At the sX-LDA level, C2SiTi (R3m) (under uniaxial strain of -0.5% in the [0001] direction) shows a calculated E_gap of 1.81 eV.
At the DFT-LDA level, Cu2GaInS4 (I-4) (under uniaxial strain of -1.5% in the [110] direction) shows a calculated E_gap of 0.34 eV.
According to HSE, IrPt3 (P4/mmm) has a calculated E_gap of 0.00 eV.
At the HSE level, LuO3Y (P21/m) shows a calculated E_gap of 3.94 eV.
According to HSE, Ag3I5In2 (C2/m) has a calculated E_gap of 2.00 eV.
According to HSE, cesium silver antimony chloride double perovskite has a calculated E_gap of 2.23 eV.
At the HSE level, C4MoSiTi2 (P3m1) shows a calculated E_gap of 0.00 eV.
At the r²SCAN level, Al3As2BN2 (P3m1) (fixed Al3BN2P2 cell) shows a calculated E_gap of 0.00 eV.
According to DD-RSH-CAM, MgO3Zn2 (I-4m2) (under 8 GPa) has a calculated E_gap of 4.92 eV. Measurements on MgO3Zn2 (alloy, P63mc) find a band gap of 3.99 eV (film, optical transmission).
At the DFT-LDA level, oxygen (Cmcm) (under 1.5 GPa) shows a calculated E_gap of 0.98 eV.
According to BLYP, orthorhombic zinc germanium nitride (Pna21) (under uniaxial strain of -2% in the [100] direction) has a calculated E_gap of 2.01 eV. Experimentally, unstrained ZnGeN2 (Pna21) has a band gap of 3.4 eV (direct).
According to HSE06+D3, AlFHgS (P3m1) has a calculated E_gap of 1.68 eV.
According to mTASK, AgBaBiSe3 (P21/m) has a calculated E_gap of 1.73 eV.
At the revTPSS level, Mg5PdGa (P4/mmm) shows a calculated E_gap of 0.00 eV.
At the HISS level, Al3AsInP3 (P3m1) shows a calculated E_gap of 2.42 eV.
According to HSE, rock-salt scandium monoselenide (Fm-3m) (+0.75% isotropic strain within the (110) plane) has a calculated E_gap of 0.00 eV.